Calculated properties

1. LiSr4B3N6 (Im-3m), (211) surface: r2SCAN+rVV10 (remark: may be polar) γ_surf 1.40 J/m²
2. Mg2SnGeN4 (Pmn21): perturbation theory (r2SCAN) ε_∞ used in AMSET 5.1
3. BaSb2O6 (P-31m): DFT-r2SCAN magnetic moment per atom 0.00 μB/atom
4. Zr2Si (I4/mcm): DFT-r2SCAN shear modulus G 96 GPa, elastic modulus (E) 232 GPa
5. Ba2NiTeO6 (Fm-3m): DFT-HSE06 mean free path above which phonons carry half of the heat at 300 K (Boltzmann transport, HSE06) 21.1 nm, four-phonon scattering fraction for heat-carrying phonons at 300 K (BTE, HSE06) 11.7 %
6. TbScS3 (Pnma): DFT-r2SCAN shear modulus G 39 GPa, elastic modulus (E) 101 GPa
7. CaNi(CO3)2 (R-3): HSE06, on the structure from r2SCAN+U, of the electrons alone, at long wavelengths optical birefringence 0.207, refractive index 1.704
8. ordered Mg0.5Zn0.5S (Pna2_1): DFT-HSE06 computed minimum direct band gap 4.08 eV
9. Chevrel-phase Mo3Te4, (10-11) surface: DFT-r2SCAN WF 5.07 eV
10. SrGaTaO5 (C2/c): Meep, on r2SCAN with the gap of HSE06 wire-grid polarizer extinction ratio at 193 nm 30.2 dB, 193 nm transmittance as a wire-grid polarizer 14 %
11. Sc3RhSi3 (Pnma): r2SCAN, from the optical spectrum plasma frequency of the Drude term 1.79 eV
12. Li2EuSiSe4 (I-42m), (100) surface: DFT-r2SCAN VBM depth below vacuum 4.51 eV
13. CaNbN2 (R-3m): DFT-r2SCAN volume per atom 12.1 Å^3/atom
14. HfZr3N4 (P-3m1), spin-orbit: if heavy: Eliashberg theory (on r2SCAN's linear response, with PBEsol's spin-orbit correction) isotropic Migdal–Eliashberg critical temperature 0.0 K, anisotropic Eliashberg T_c (r2SCAN, with any spin-orbit correction) 0.0 K, electron-phonon coupling constant 0.13, Allen-Dynes logarithmic average frequency ω_ln (r2SCAN, any SOC correction included) 34.1 meV, Sommerfeld constant from r2SCAN with any spin-orbit coupling correction included 1.58 mJ/(mol K²), electron–phonon coupling constant times mean square phonon energy (r2SCAN, including any spin–orbit correction) 249 meV²
15. SrLaMgTaO6 (P2_1), carriers: electrons: HSE06 with spin-orbit coupling where it matters, at 300 K electron density-of-states effective mass (HSE06) 2.11 m_e
16. wurtzite BeO (P6_3mc): Boltzmann equation in r2SCAN relative coherence contribution to the lattice thermal conductivity at 300 K (BTE, r2SCAN) 0.03 %, max-to-min anisotropy ratio of the phonon thermal conductivity at 300 K from r²SCAN BTE calculations 1.01, lattice thermal conductivity along the least conductive direction at 300 K (BTE, r2SCAN) 377.05 W m⁻¹ K⁻¹, mean relative phonon linewidth at 300 K (BTE, r2SCAN) 0.18 %, average lattice thermal conductivity at 300 K (r2SCAN) 379.65 W m⁻¹ K⁻¹; vs observed: thermal conductivity 250 W/(m K) (wurtzite, ceramic)
17. PtIn6Ga2O8 (Fm-3m): DFT-r2SCAN crystal density 7.58 g/cm^3, energy above the convex hull of competing phases -36 meV atom⁻¹, atomization energy per atom 4.52 eV atom⁻¹
18. chrysoberyl-type BeCr2O4: r2SCAN+U mean free path at which the normalized cumulative κ_ph reaches 0.5 at 300 K in r²SCAN+U BTE calculations 139.7 nm, four-phonon contribution to the total scattering rate of heat-carrying phonons at 300 K (BTE, r2SCAN+U) 1.0 %
19. K2ZnH4 (Pnma): DFT-r2SCAN volume per atom 16.2 Å^3/atom
20. BeAl2SiN4 (Pc): r2SCAN+rVV10 computed Kane energy at the minimum direct band gap 4.67 eV
21. Ni3RuSi2 (P2_1/m), spin-orbit: if heavy: isotropic Eliashberg theory in r2SCAN isotropic Migdal–Eliashberg critical temperature 0.0 K
22. RhAuBi4 (P4/mmm): r2SCAN+rVV10 volume per atom 26.4 Å^3/atom
23. Fe14CoGa (Cmmm): DFT-r2SCAN maximum local magnetic moment 2.83 Bohr magnetons, J_s 2.38 T, unsigned degree of spin polarisation at E_F 35 %, min(E_non-FM) − E_FM 99 meV per magnetic atom
24. Fe8Al3 (R-3m): DFT-r2SCAN crystal density 6.54 g/cm^3, energy above the convex hull of competing phases 58 meV atom⁻¹, atomization energy per atom 4.51 eV atom⁻¹, electronic DOS g(E_F) 1.06 per eV per atom
25. TaNi4Al3 (R-3m): r2SCAN, from the Fermi surface mean plasma frequency 3.56 eV
26. MgGaO(BO3) (Pnma): MPB, on r2SCAN+rVV10 with the gap of HSE06 minimum center-to-center spacing of two waveguides at a wavelength of 1310 nm 3150 nm
27. Cu2BeSiTe4 (I-4), (101) surface: r2SCAN+rVV10 γ_surf 0.58 J/m²
28. Mg2ZnO3 (P-3m1): Boltzmann equation in r2SCAN+rVV10 relative coherence contribution to the lattice thermal conductivity at 300 K (BTE, r2SCAN) 3.46 %, max-to-min anisotropy ratio of the phonon thermal conductivity at 300 K from r²SCAN BTE calculations 1.57, lattice thermal conductivity along the least conductive direction at 300 K (BTE, r2SCAN) 9.98 W m⁻¹ K⁻¹, mean relative phonon linewidth at 300 K (BTE, r2SCAN) 1.80 %, r²SCAN+rVV10 κ_l,avg at T = 300 K 13.8 W m⁻¹ K⁻¹
29. AgInS2 (Pna21): DFT-r2SCAN volume per atom 24.6 Å^3/atom; vs observed: volume 24.22 Å³/atom (diffraction)
30. Fe3B4 (Immm): phonons alone in PBEsol, with the spins held in order, at 300 K phonon-limited electron mean free path at 300 K 4.2 nm, ρ_ph(300 K) 41.95 μΩ cm
31. BaP8 (P-1): DFT-HSE06 computed minimum direct band gap 1.80 eV
32. Co3Al2Si (P4/mmm), compare: elements: DFT-PBEsol GGA-PBEsol bandgap E_g 0.00 eV